According to an optimally tuned hybrid (PBE-based, with a spin-orbit correction), BrSSc (Pmmn, no. 59) has a computed excess of the least direct gap over the band gap, by the optimally tuned hybrid of 0.01 eV.
At the DD-r²SCANH with spin-orbit coupling level, AsCsKS3Tl (P1, no. 1) shows an excess of the least direct gap over the band gap by DD-r2SCANH of 0.09 eV.
When LaNi2 (Fd-3m) is measured, the volume is 15.86 Å³/atom (diffraction). At the PBE level, LaNi2 (I41/amd, no. 141) shows a volume of 19 Å³ per atom.
According to r2SCAN, ZrAs2 (zirconium diarsenide) (P4/nmm, no. 129) has a net magnetic moment of 0.0 μB per atom.
At the r²SCAN+rVV10 level, Al3IMgTe4 (P3m1, no. 156) shows a density of 4.33 g/cm³, an energy above competing phases of 17 meV/atom and a cohesive energy of 3.38 eV/atom.
At the r²SCAN+rVV10 level, AgBaSe3Y (Cmcm, no. 63) shows a computed band gap of 1.6 eV.
At the r²SCAN+rVV10 level, BaMgB2O5 (C2) shows a static dielectric constant of 7.
At the r²SCAN+rVV10 level, F2HgO2Pb2 (C2/m, no. 12) shows a lowest optical vibration at Γ of 43 cm⁻¹, a highest vibration at Γ, with the longitudinal shift of 650 cm⁻¹ and a least principal static permittivity of 8.07.